formula & symmetry & method & result & lab value \\
\hline
monoclinic BiO3Sr & P2_1/c & PBE & formation energy -1.82 eV per atom & - \\
rhombohedral CrO3Sb & R3c & r²SCAN+rVV10 & magnetic moment 0.00 μB per atom & - \\
orthorhombic AgCuGd2Ge2 & Pmn2_1 & r2SCAN & shear modulus 48.8 GPa; Young's modulus 123 GPa & - \\
benitoite-type KMgO9P3 & - & r²SCAN0 & formation energy -2.61 eV per atom & - \\
monoclinic AlCsF4 & C2/c & PBE & formation energy -3.31 eV per atom & - \\
orthorhombic FeO4Pd & Cmmm & r2SCAN & volume 9.7 Å³ per atom & - \\
Ruddlesden-Popper Ba2O4Pb & - & r²SCANh & formation energy -2.21 eV per atom & - \\
LiCdBO3 & P-6 & r2SCAN & density 4.56 g/cm³; energy above competing phases -19 meV/atom; cohesive energy 5.04 eV/atom & density = 4.5 g/cm³ (hexagonal, single crystal) \\
beta-BrHfN & - & HSE06 & volume 20.3 Å³ per atom & BrHfN (Pmmn): volume = 21.12 Å³/atom (diffraction) \\
orthorhombic Ba4Cu2Hg2O9 & Pmmm & r2SCAN & formation energy -1.70 eV per atom & - \\
orthorhombic BaCoLaO4 & Cmmm & r2SCAN & formation energy -2.64 eV per atom & - \\
BaAu2SnTe4 & I222 & r²SCAN+rVV10 & formation energy -0.61 eV per atom & - \\
LiGdPb3Bi3 & R-3m & r2SCAN & formation energy -0.26 eV per atom & - \\
rhombohedral NbPSe3 & R-3 & r2SCAN & density 5.14 g/cm³; energy above competing phases 262 meV/atom; cohesive energy 3.86 eV/atom & - \\
monoclinic Cu5S7Sn2 & C2 & PBE & volume 20.1 Å³ per atom & volume = 19.59 Å³/atom (293 K, diffraction) \\
cubic BaZrO3 & Pm-3m & r²SCAN, from the elastic constants & longitudinal sound speed of a polycrystal 6.94 km/s; shear sound speed of a polycrystal 4.04 km/s; Debye temperature from the elastic constants 541 K & Debye temperature = 544 K (from elastic constants, ultrasonic pulse echo) \\
monoclinic AgGaMgTe3 & Cm & r2SCAN & volume 31.8 Å³ per atom & - \\
Na2GeTeO6 & R3 & r2SCAN & bulk modulus 94 GPa & - \\
orthorhombic Br5CsK4 & Pmmn & r²SCAN+rVV10 & density 3.06 g/cm³; energy above competing phases 19 meV/atom; cohesive energy 3.16 eV/atom & - \\
Fe3CoAs & R3m & r2SCAN & largest atomic moment 2.89 μB; magnetisation 1.87 T; size of the spin polarisation at Fermi level 34 %; lead of parallel spins over the best other order 86 meV per magnetic atom & - \\
tetragonal BrLa2O2 & P4/nmm & r²SCAN+rVV10 & magnetic moment 0.00 μB per atom & - \\
rhombohedral K3P7 & R3m & HSEsol & magnetic moment 0.00 μB per atom & - \\
tetragonal Cs6STe2 & P4_2/mnm & PBE & volume 67.5 Å³ per atom & - \\
YRu3B2 & P6/mmm & PBE & magnetic moment 0.00 μB per atom & - \\